orthorhombic germanium nitride in Pbcn by r²SCAN -> E$_{form}$ -0.1 eV/atom [experiment: Ge3N4 (phase not stated): formation enthalpy -61.9 kJ/mol (298 K)]
monoclinic Mn$_{2}$Au$_{3}$Si in P2$_{1}$/m by r²SCAN -> E$_{form}$ -0.2 eV/atom
triclinic Cs$_{2}$Cm$_{2}$O$_{5}$ in P-1 by r²SCAN -> E$_{form}$ -2.4 eV/atom
cubic MnRh$_{3}$Al$_{4}$ in Im-3m by revTPSS -> E$_{form}$ -0.8 eV/atom
cubic Li$_{2}$ScGa in Fm-3m by r²SCAN -> E$_{form}$ -0.3 eV/atom
rhombohedral Y$_{3}$Cu$_{4}$ in R-3 by r²SCAN -> E$_{form}$ -0.2 eV/atom
rhombohedral SnNbO$_{3}$ in R3m by r2SCAN+rVV10 -> E$_{form}$ -2.1 eV/atom
triclinic Ca$_{2}$PdIrF$_{8}$ in P-1 by HSE06 -> E$_{form}$ -2.6 eV/atom
PdGa in Pnma, no spin by r²SCAN -> E$_{form}$ -0.6 eV/atom [experiment: PdGa (P213): formation enthalpy -143 kJ/mol (give or take 0.024, by high-temperature direct synthesis calorimetry)]
Ti7Ge in C2/m, no spin by r²SCAN -> E$_{form}$ -0.2 eV/atom
cubic LiHfPtAl in F-43m by r²SCAN -> E$_{form}$ -0.6 eV/atom
La6Ni23 in Fm-3m by r²SCAN -> E$_{form}$ -0.2 eV/atom